{"compound": "Ta3Mo3Pt2", "space_group": "R32", "method": "AM05", "cell volume per atom [Å³ per atom]": 16}
{"compound": "ZrGe", "space_group": "Cmcm", "system": "-3% biaxial strain in the (001) plane", "method": "DFT (LDA)", "lowest zone-centre optic mode frequency (negative when imaginary) [cm-1]": 110.4}
{"compound": "ZnIn3AsTe4", "space_group": "P1", "method": "hybrid DFT (HSE06)", "cell volume per atom [Å³ per atom]": 33}
{"compound": "tin(IV) selenide (SnSe2)", "space_group": "P-4m2", "method": "HSE06+D3(BJ)", "cell volume per atom [Å³ per atom]": 29, "lab value": "SnSe2 (P-3m1): volume = 25.64 Å³/atom (diffraction)"}
{"compound": "ScHfIr2", "space_group": "P4/mmm", "method": "DFT (PBEsol)", "formation energy [eV per atom]": -0.9}
{"compound": "CdBeZn2O4", "space_group": "I-42m", "method": "r2SCAN+rVV10", "cell volume per atom [Å³ per atom]": 11}
{"compound": "RbAsF4", "space_group": "C2", "method": "DFT (r2SCAN)", "total (electronic + ionic) dielectric constant": 6}
{"compound": "Sn3SiGe4", "space_group": "Cm", "method": "DFT (r2SCAN)", "unit cell dimension a [angstrom]": 14.14, "b-axis length [angstrom]": 4.221, "lattice parameter c [angstrom]": 7.347, "theoretical density [g/cm³]": 5.189, "average nearest-neighbor distance [angstrom]": 2.531, "conventional unit cell angle β [deg]": 99.91}
{"compound": "TiCuZnCd", "space_group": "Pmmm", "method": "DFT (PBEsol)", "θD from elastic constants [K]": 304.8}
{"compound": "MgLa3Y2", "space_group": "P4/mmm", "system": "under uniaxial strain of +1.5% in the [110] direction", "method": "DFT (PBEsol)", "remark": "without LO-TO splitting", "highest-frequency Γ mode without LO–TO splitting [cm-1]": 197}
{"compound": "Ba4Pt", "space_group": "Pm-3m", "method": "SG4", "DOS within ~0.2 eV of EF [states/eV per atom]": 0.763}
{"compound": "TiNi4", "space_group": "I4/m", "method": "DFT (LDA)", "calculated E_gap [eV]": 0.0}